When CsLi(NH2)2 (No. 180) is calculated with r2SCAN, the bandgap pressure coefficient α_P is 176 meV/GPa, the calculated volume deformation potential of the band gap a_V is -3.52 eV, the calculated dE_g^dir/d ln V is -3.71 eV and the bulk modulus −V(∂P/∂V) is 20.0 GPa.
We ran r2SCAN on KHgF3 (Pm-3m) and found that its bandgap pressure coefficient α_P is -14.4 meV/GPa, its calculated volume deformation potential of the band gap a_V is 0.87 eV, its calculated dE_g^dir/d ln V is -6.91 eV and its bulk modulus −V(∂P/∂V) is 60.2 GPa.
When TlTcH2Cl8 (C2/m) is calculated with r2SCAN+rVV10, the bandgap pressure coefficient α_P is -52.0 meV/GPa, the calculated volume deformation potential of the band gap a_V is 0.59 eV, the calculated dE_g^dir/d ln V is 0.25 eV, the d ln μ/d ln V of the magnetic moment μ is 0.17 and the bulk modulus −V(∂P/∂V) is 11.4 GPa.
When strontium gadolinium rhodium oxide (Sr3GdRhO6) (No. 167) is calculated with r2SCAN, the bandgap pressure coefficient α_P is 10.8 meV/GPa, the calculated volume deformation potential of the band gap a_V is -1.25 eV, the calculated dE_g^dir/d ln V is -0.98 eV, the d ln μ/d ln V of the magnetic moment μ is 0.02 and the bulk modulus −V(∂P/∂V) is 116 GPa.
We ran r2SCAN+U on aluminum vanadium fluoride (Al2VF9) (No. 164) and found that its bandgap pressure coefficient α_P is -6.4 meV/GPa, its calculated volume deformation potential of the band gap a_V is 0.82 eV, its calculated dE_g^dir/d ln V is 0.58 eV, its d ln μ/d ln V of the magnetic moment μ is 0.04 and its bulk modulus −V(∂P/∂V) is 128 GPa.
When strontium lanthanum vanadium oxide (SrLa3VO8) (No. 63) is calculated with r2SCAN, the bandgap pressure coefficient α_P is -41.4 meV/GPa, the calculated volume deformation potential of the band gap a_V is 3.96 eV, the calculated dE_g^dir/d ln V is 3.86 eV and the bulk modulus −V(∂P/∂V) is 95.7 GPa.
When barium praseodymium cobalt sulfide (BaPr2CoS5) (No. 140) is calculated with r2SCAN (remark: 4f levels left out; 4f moments left out), the bandgap pressure coefficient α_P is -35.7 meV/GPa, the calculated volume deformation potential of the band gap a_V is 2.34 eV, the calculated dE_g^dir/d ln V is 1.90 eV, the d ln μ/d ln V of the magnetic moment μ is 0.14 and the bulk modulus −V(∂P/∂V) is 65.7 GPa.
When GaBF4 (No. 62) is calculated with r2SCAN, the bandgap pressure coefficient α_P is -74.1 meV/GPa, the calculated volume deformation potential of the band gap a_V is 0.88 eV, the calculated dE_g^dir/d ln V is -0.01 eV and the bulk modulus −V(∂P/∂V) is 11.9 GPa.
We ran r2SCAN on nickel aluminum sulfide (NiAl2S4) (No. 74) and found that its bandgap pressure coefficient α_P is -27.9 meV/GPa, its calculated volume deformation potential of the band gap a_V is 2.55 eV, its calculated dE_g^dir/d ln V is 2.55 eV, its d ln μ/d ln V of the magnetic moment μ is 0.28 and its bulk modulus −V(∂P/∂V) is 91.5 GPa.
When magnesium cadmium zinc selenide (Mg2CdZnSe4) (No. 121) is calculated with r2SCAN+rVV10, the bandgap pressure coefficient α_P is 66.0 meV/GPa, the calculated volume deformation potential of the band gap a_V is -3.65 eV, the calculated dE_g^dir/d ln V is -3.65 eV and the bulk modulus −V(∂P/∂V) is 55.3 GPa.
We ran r2SCAN+U on Fe2ScO2(BO3) (Pbam) and found that its bandgap pressure coefficient α_P is -16.1 meV/GPa, its calculated volume deformation potential of the band gap a_V is 2.57 eV, its calculated dE_g^dir/d ln V is 2.57 eV, its d ln μ/d ln V of the magnetic moment μ is 0.04 and its bulk modulus −V(∂P/∂V) is 160 GPa.
When Sr4AgF10 (R-3m) is calculated with r2SCAN, the bandgap pressure coefficient α_P is -14.4 meV/GPa, the calculated volume deformation potential of the band gap a_V is 1.09 eV, the calculated dE_g^dir/d ln V is 1.09 eV, the d ln μ/d ln V of the magnetic moment μ is 0.04 and the bulk modulus −V(∂P/∂V) is 75.5 GPa.
When RbBrF2 (No. 166) is calculated with r2SCAN, the bandgap pressure coefficient α_P is 25.8 meV/GPa, the calculated volume deformation potential of the band gap a_V is -0.42 eV, the calculated dE_g^dir/d ln V is -0.79 eV and the bulk modulus −V(∂P/∂V) is 16.2 GPa.
When Ca2ZnFeSi4O12 (No. 5) is calculated with r2SCAN+U, the bandgap pressure coefficient α_P is 16.1 meV/GPa, the calculated volume deformation potential of the band gap a_V is -1.81 eV, the calculated dE_g^dir/d ln V is -1.81 eV, the d ln μ/d ln V of the magnetic moment μ is 0.00 and the bulk modulus −V(∂P/∂V) is 112 GPa.
We ran r2SCAN+rVV10 on KSbSe2 (No. 2) and found that its bandgap pressure coefficient α_P is -90.8 meV/GPa, its calculated volume deformation potential of the band gap a_V is 1.82 eV and its bulk modulus −V(∂P/∂V) is 20.1 GPa.
In the lab, BaTiO3 (Amm2) shows a bulk modulus of 116 GPa (orthorhombic perovskite, 225 K, high-pressure neutron powder diffraction). When BaTiO3 (Amm2) is calculated with r2SCAN, the bandgap pressure coefficient α_P is -41.4 meV/GPa, the calculated volume deformation potential of the band gap a_V is 4.61 eV, the calculated dE_g^dir/d ln V is 8.90 eV and the bulk modulus −V(∂P/∂V) is 111 GPa.
We ran r2SCAN+rVV10 on sodium tetrachloroiodate (No. 15) and found that its bandgap pressure coefficient α_P is -191 meV/GPa, its calculated volume deformation potential of the band gap a_V is 1.91 eV, its calculated dE_g^dir/d ln V is 1.55 eV and its bulk modulus −V(∂P/∂V) is 10.0 GPa.
When calcium hydride bromide (No. 129) is calculated with r2SCAN+rVV10, the bandgap pressure coefficient α_P is -164 meV/GPa, the calculated volume deformation potential of the band gap a_V is 3.72 eV, the calculated dE_g^dir/d ln V is 3.72 eV and the bulk modulus −V(∂P/∂V) is 22.7 GPa.
When Ba4Mg(CN2)4F2 (P21/c) is calculated with r2SCAN, the bandgap pressure coefficient α_P is -4.9 meV/GPa, the calculated volume deformation potential of the band gap a_V is 0.33 eV, the calculated dE_g^dir/d ln V is -0.03 eV and the bulk modulus −V(∂P/∂V) is 67.6 GPa.
We ran r2SCAN+rVV10 on TiGeTe4 (Cmc21) and found that its bandgap pressure coefficient α_P is -57.1 meV/GPa, its calculated volume deformation potential of the band gap a_V is 1.45 eV, its calculated dE_g^dir/d ln V is 1.62 eV and its bulk modulus −V(∂P/∂V) is 25.4 GPa.
When strontium magnesium ruthenium oxide (Sr3MgRu2O9) (No. 14) is calculated with r2SCAN, the bandgap pressure coefficient α_P is -6.5 meV/GPa, the calculated volume deformation potential of the band gap a_V is 1.00 eV, the calculated dE_g^dir/d ln V is 1.00 eV, the d ln μ/d ln V of the magnetic moment μ is 0.36 and the bulk modulus −V(∂P/∂V) is 153 GPa.
We ran r2SCAN on silver gold chromium selenide (AgAuCr2Se4) (No. 187) and found that its bandgap pressure coefficient α_P is -21.5 meV/GPa, its calculated volume deformation potential of the band gap a_V is 1.26 eV, its calculated dE_g^dir/d ln V is 3.99 eV, its d ln μ/d ln V of the magnetic moment μ is 0.56 and its bulk modulus −V(∂P/∂V) is 58.5 GPa.
We ran r2SCAN on CsRe(H3PO4)(HPO4)2 (No. 2) and found that its bandgap pressure coefficient α_P is -3.5 meV/GPa, its calculated volume deformation potential of the band gap a_V is 0.07 eV, its calculated dE_g^dir/d ln V is 0.09 eV, its d ln μ/d ln V of the magnetic moment μ is 0.00 and its bulk modulus −V(∂P/∂V) is 20.7 GPa.
We ran r2SCAN+rVV10 on palladium tin sulfide (PdSnS3) (No. 12) and found that its bandgap pressure coefficient α_P is -94.5 meV/GPa, its calculated volume deformation potential of the band gap a_V is 2.26 eV, its calculated dE_g^dir/d ln V is 1.60 eV and its bulk modulus −V(∂P/∂V) is 23.9 GPa.
We ran r2SCAN+rVV10 on potassium iron selenide (K3FeSe3) (No. 14) and found that its bandgap pressure coefficient α_P is -27.0 meV/GPa, its calculated volume deformation potential of the band gap a_V is 0.54 eV, its calculated dE_g^dir/d ln V is 0.48 eV, its d ln μ/d ln V of the magnetic moment μ is 0.11 and its bulk modulus −V(∂P/∂V) is 19.8 GPa.
We ran r2SCAN+U on ZnTiW(PO4)3 (No. 161) and found that its bandgap pressure coefficient α_P is -0.9 meV/GPa, its calculated volume deformation potential of the band gap a_V is 0.12 eV, its calculated dE_g^dir/d ln V is 0.12 eV, its d ln μ/d ln V of the magnetic moment μ is 0.10 and its bulk modulus −V(∂P/∂V) is 135 GPa.
When Ca3In2Si3O12 (No. 230) is calculated with r2SCAN, the bandgap pressure coefficient α_P is 50.0 meV/GPa, the calculated volume deformation potential of the band gap a_V is -7.15 eV, the calculated dE_g^dir/d ln V is -7.36 eV and the bulk modulus −V(∂P/∂V) is 143 GPa.
We ran r2SCAN+rVV10 on C12H12CoN10O10S2 (P-1) and found that its bandgap pressure coefficient α_P is -21.5 meV/GPa, its calculated volume deformation potential of the band gap a_V is 0.34 eV, its calculated dE_g^dir/d ln V is 0.38 eV, its d ln μ/d ln V of the magnetic moment μ is 0.02 and its bulk modulus −V(∂P/∂V) is 15.9 GPa.
When dilithium naphthalenedicarboxylate (No. 14) is calculated with r2SCAN+rVV10, the bandgap pressure coefficient α_P is -62.8 meV/GPa, the calculated volume deformation potential of the band gap a_V is 1.25 eV, the calculated dE_g^dir/d ln V is 0.73 eV and the bulk modulus −V(∂P/∂V) is 20.0 GPa.
We ran r2SCAN on barium scandium molybdenum oxide (Ba3Sc2MoO9) (No. 164) and found that its bandgap pressure coefficient α_P is -5.6 meV/GPa, its calculated volume deformation potential of the band gap a_V is 0.79 eV, its calculated dE_g^dir/d ln V is 1.36 eV and its bulk modulus −V(∂P/∂V) is 142 GPa.
When ilmenite-type TlSbO3 is calculated with r2SCAN+rVV10, the bandgap pressure coefficient α_P is -184 meV/GPa, the calculated volume deformation potential of the band gap a_V is 4.74 eV, the calculated dE_g^dir/d ln V is -0.71 eV and the bulk modulus −V(∂P/∂V) is 25.8 GPa.
We ran r2SCAN on indium(III) fluoride (No. 167) and found that its bandgap pressure coefficient α_P is 42.7 meV/GPa, its calculated volume deformation potential of the band gap a_V is -0.67 eV, its calculated dE_g^dir/d ln V is -0.26 eV and its bulk modulus −V(∂P/∂V) is 15.6 GPa.